First-principles data

At the r²SCAN level, RbCa2TaO5 in Immm shows a heat of formation of -3.1 eV per atom. At the GGA-PBEsol level, Ti2TaAu in Ama2 (on the lattice of Ti2VAu) shows an intrinsic resistivity at 300 K of 30 uOhm cm. According to HSE03, tetragonal ordered CdS0.5Se0.5 in I41/amd, no. 141 (at a pressure of 2 GPa) has a calculated direct band gap of 1.373 eV. At the SOGGA level, cubic MnGa in P213, no. 198 shows a net magnetization of 1.0 μB/atom. At the HSE level, AuLi4 in I4/mmm shows a heat of formation of -0.3 eV per atom. At the CHGNet 0.3.0 (machine-learned potential) level, orthorhombic Si3C in Imm2, no. 44 (under biaxial strain of -3% in the (001) plane) (remark: without LO-TO splitting) shows a highest optical phonon frequency at Γ of 846 1/cm. According to GGA-PBEsol, orthorhombic Ca2SnP2 in Cmc21, no. 36 (remark: doubtful) has an orientationally averaged electronic relative permittivity ε_r,∞ of 13.73 and a n_∞ (orientational average) of 3.706. According to r²SCAN+D3(BJ), In2Ga2TeSe2S in Cm has a heat of formation of -0.6 eV per atom. According to GGA-PBEsol, Cs4TlCl5 in I4 (+1.2% uniaxial strain along [100]) has a lowest zone-centre optic mode frequency (negative when imaginary) of 34.59 1/cm, an orientationally averaged electronic relative permittivity ε_r,∞ of 2.771 and a n_∞ (orientational average) of 1.665. At the GGA-PBEsol level, orthorhombic Sr2Au2ZnSi5 in Amm2, no. 38 shows an average DOS within approximately ±0.2 eV of the Fermi level of 0.364 states/eV per atom. According to PBEsol+D3, Rb3KTe2 in P-4m2 has a cell volume per atom of 47 Å^3/atom. At the GGA-PBEsol level, orthorhombic BaBiS3 in Imma, no. 74 (remark: without LO-TO splitting) shows a highest optical phonon frequency at Γ of 273 1/cm. At the r²SCAN level, tetragonal LiGdPtGe2 in I-4m2, no. 119 shows a C13 of 80.65 GPa, a C33 of 185.9 GPa, a C44 of 65.51 GPa, a largest atomic spin magnetic moment of 7.135 μB, a Poisson's ratio (Voigt–Reuss–Hill average) of 0.272 and a v_L (polycrystal) of 4.388 km s⁻¹. According to PET-OMAD-S (machine-learned potential), cubic CaCd2La in Fm-3m, no. 225 has a cell volume per atom of 28 Å^3/atom. At the LDA level, hexagonal WPt5 in P-62m, no. 189 shows an average DOS within approximately ±0.2 eV of the Fermi level of 1.077 states/eV per atom. At the r²SCAN level, orthorhombic BaMgTe2 in Cmcm, no. 63 shows an average electron effective mass of 0.41 m₀. According to r²SCAN, monoclinic ordered Cs2SiAs1.5P0.5 in Cm, no. 8 has a mean interatomic distance between phosphorus and its 2 nearest neighbouring atoms of 2.278 Å and a mean interatomic distance between arsenic and its 2 nearest neighbouring atoms of 2.394 Å. At the HSE level, tetragonal SrPt2In2 in I4/mmm, no. 139 shows a compression modulus of 86 GPa. At the OFR2 level, PdSe2 in Pa-3 (+2.25% biaxial strain in the (001) plane) shows a cell volume per atom of 20 Å^3/atom. As measured, unstrained PdSe2 (Pbca) has a volume of 21.20 Å³/atom (diffraction). According to r²SCAN, trigonal PdTeSe in P3m1, no. 156 has an in-plane ρ_0 × λ (⊥ c) of 15.10 10⁻¹⁶ Ω m² and a ρλ figure of merit for c-axis transport of 17.83 10⁻¹⁶ Ω m². According to r²SCAN, trigonal ordered Ba2BO3Br0.5Cl0.5 in P3m1, no. 156 has a cell volume per atom of 21 Å^3/atom. At the GGA-PBEsol level, CaYB2O6 in R-3 (remark: doubtful: the average over energy may be far from the value at the Fermi level itself, and can even change the other way) shows an average DOS within approximately ±0.2 eV of the Fermi level of 0.703 states/eV per atom. According to GGA-PBEsol, Al4NAs2P in I-4 has a cell volume per atom of 18 Å^3/atom. According to PET-OMat-S (machine-learned potential), cubic Pt6AuAs in Fm-3m, no. 225 has a heat of formation of 0.0 eV per atom.